{"compound": "LiAgIn₂S₄", "space_group": "I4̄", "system": "on the lattice of LiAgIn2Se4", "method": "DFT (PBEsol)", "average nearest-neighbor distance [Å]": 2.560, "mean S-site bond distance (CN = 4) [Å]": 2.584}
{"compound": "Co2NiSi6", "space_group": "P-3m1", "system": "-1.5% biaxial strain in the (0001) plane", "method": "DFT (PBEsol)", "strain perpendicular to the (0001) plane [%]": 1.176}
{"compound": "Sn₂NCl", "space_group": "R3̄m", "method": "optB88-vdW", "V/N [A^3/atom]": 20.9}
{"compound": "Na₃F₂Cl", "space_group": "C2/m", "method": "HSE06@PBE", "calculated band gap [eV]": 6.36}
{"compound": "TiNbVN₃", "space_group": "P6̄m2", "system": "P-6m2 order with 14% unlike pairs", "method": "DFT (PBEsol)", "remark": "doubtful: it includes the strain energy of another functional's geometry", "formation enthalpy [eV/atom]": -1.37}
{"compound": "VPS₄", "system": "two-dimensional (2D) nanosheet", "method": "DFT (PBEsol)", "magnetization M [μB/atom]": 0.32}
{"compound": "CaNi₂O₄", "space_group": "I4₁/a", "method": "MACE-MPA-0 (machine-learned potential)", "V/N [A^3/atom]": 11.2}
{"compound": "Mg₂ZrSnO₆", "space_group": "P4/mmm", "method": "DFT (PBE)", "electron effective mass m* [m_0]": 0.25}
{"compound": "Co₂NiCu", "space_group": "Pmm2", "system": "-3.6% biaxial strain in the (001) plane, other dimensions held", "method": "DFT (PBEsol)", "magnetization M [μB/atom]": 0.90}
{"compound": "ordered SnS₀.₅Se₀.₅", "space_group": "R3̄m", "system": "-3% biaxial strain in the (10-10) plane, other dimensions held", "method": "PET-OMAD-S (machine-learned potential)", "remark": "without LO-TO splitting", "highest optical phonon frequency at Γ [cm⁻¹]": 189}
{"compound": "cubic sodium magnesium fluoride", "method": "HSE06@PBE", "calculated lowest direct bandgap [eV]": 8.545}
{"compound": "HMnO2", "space_group": "P21/c", "system": "+3% uniaxial strain along [100]", "method": "DFT-LDA", "magnetization M [μB/atom]": 0.50}
{"compound": "ordered Ge₀.₄Si₀.₆", "space_group": "R3m", "system": "+1% biaxial strain in the (0001) plane", "method": "Tersoff (force field)", "V/N [A^3/atom]": 21.3}
{"compound": "ordered Sn₀.₅Ge₀.₂₅Si₀.₂₅O₂", "space_group": "Cmm2", "method": "DFT (PBE)", "compression modulus [GPa]": 194}
{"compound": "Mg₂ZnO₃", "space_group": "P3̄m1", "system": "+3% uniaxial strain along [0001], other dimensions held", "method": "mBJ", "electron effective mass m* [m_0]": 0.40}
{"compound": "ordered Sn₀.₅Ge₀.₅", "space_group": "F4̄3m", "method": "DFT (PBE)", "V/N [A^3/atom]": 30.0}
{"compound": "SnSi9", "space_group": "I-4m2", "system": "-0.5% uniaxial strain along [001]", "method": "DFT (PBEsol)", "remark": "doubtful: the gap is so narrow that the bands may be crossed or inverted", "calculated lowest direct bandgap [eV]": 0.135}
{"compound": "ordered SrZr₀.₅Ti₀.₅O₃", "space_group": "P4/mmm", "method": "DFT (PBEsol)", "V/N [A^3/atom]": 13.0}
{"compound": "KLaHf₂O₆", "space_group": "Pmm2", "method": "vdW-DF-cx", "electron effective mass m* [m_0]": 0.63}
{"compound": "A15 Ti3Ir", "space_group": "Pm-3n", "system": "-2.4% uniaxial strain along [111]", "method": "DFT (PBE)", "V/N [A^3/atom]": 15.8, "measured": "unstrained Ti3Ir (Pm-3n): volume 15.64 Å³/atom (diffraction)"}
{"compound": "Hf₃ZrCP₃", "space_group": "Amm2", "method": "DFT (r2SCAN)", "near-Fermi-level density of states (DOS, window half-width ≈ 0.2 eV) [states/eV per atom]": 0.323}
{"compound": "ZrTa4C5", "space_group": "R-3m", "system": "at 5 GPa", "method": "MACE-MPA-0 (machine-learned potential)", "V/N [A^3/atom]": 11.3}
{"compound": "GaInBAs₃", "space_group": "P6₃mc", "method": "PBE+D3(BJ)", "volumetric mass density [g/cm^3]": 6.262, "average nearest-neighbor distance [Å]": 2.381, "a-axis length [Å]": 3.485, "cell length c [Å]": 21.18, "In-site bond distance averaged over the first neighbor shell [Å]": 2.292}
{"compound": "HfZr6CN6", "space_group": "Cm", "system": "+0.75% biaxial strain in the (100) plane", "method": "DFT-LDA", "near-Fermi-level density of states (DOS, window half-width ≈ 0.4 eV) [states/eV per atom]": 0.304, "strain energy [meV per atom]": 2.292, "direction-averaged in-plane stress σip (positive for tension) [GPa]": 4.359}